Computed values

formula, symmetry, case, method, remark, result, observed
monoclinic Ca2InNbO6, P21/c, -, DFT-PBEsol, -, ΔEf -2.7 eV per atom, -
tetragonal Gd2CuO4, I4/mmm, -, PBE+D3, -, site-resolved spin magnetic moment of Gd 6.78 μ_B; site-resolved spin magnetic moment of Cu 0.00 μ_B, -
TiBr2, P-3m1, -, BLYP, it relaxed far from the starting structure; in its own antiferromagnetic order, magnetic moment per atom 0.0 μB per atom, -
ThCr2Si2-type BaPd2As2, I4/mmm, -, vdW-DF3-opt2, -, lattice parameter a 4.503 angstrom; lattice parameter c 10.406 angstrom, "a = 4.486, c = 10.315 Å (high-temperature form, ThCr2Si2 type)"
TaV2 Laves phase, Fd-3m, -, BLYP, -, ΔEf -0.1 eV per atom, -
TmFeO3, Pnma, -, PBE+D3, -, static εr 51, -
C14 ScFe2, P63/mmc, -, B3LYP, -, lattice parameter a 5.141 angstrom; lattice parameter c 8.164 angstrom, "a = 4.974, c = 8.135 Å (300 K, powder XRD)"
tetragonal Ti2Ag, I4/mmm, -, PBE0, -, volume per atom 17 Å³/atom, -
alpha-CaB4O7, -, -, revPBE, -, lattice parameter a 8.056 angstrom; unit cell dimension b 9.997 angstrom; lattice parameter c 14.711 angstrom; unit cell parameter beta 120.28 degrees, -
hexagonal close-packed Ru, -, -, rVV10, -, longitudinal wave velocity vl 6.77 km/s; transverse sound velocity 3.96 km/s; characteristic Debye temperature Θ 540 K, "longitudinal speed of sound = 6530 m/s (hcp, 293 K), transverse speed of sound = 3.74 km/s (hcp), Debye temperature = 580 K (A3)"
alpha-CsCl, Pm-3m, on the r2SCAN+rVV10 structure, G0W0 from HSE06, -, calculated smallest valence-to-conduction band separation at the same k-point 8.58 eV, band gap = 8.3 eV
triclinic K2Au2SnS4, P-1, based on the r²SCAN-rVV10 crystal structure, HISS, -, calculated bandgap energy 3.1 eV, band gap = 2.75 eV (triclinic)
Zr2Ag, I4/mmm, -, DFT (LDA), -, ΔEf -0.1 eV per atom, -
cubic TlCl, Pm-3m, -, B3LYP, -, calculated bandgap energy 3.6 eV, band gap = 3.22 eV (indirect)
L21 Co2TiAl, -, -, "PET-OMat (a learned potential that was trained on PBE), at its own relaxed structure and not DFT's", -, volume per atom 12 Å³/atom, -
cubic USi3, Pm-3m, -, revPBE, -, volume per atom 16 Å³/atom, volume = 16.44 Å³/atom (diffraction)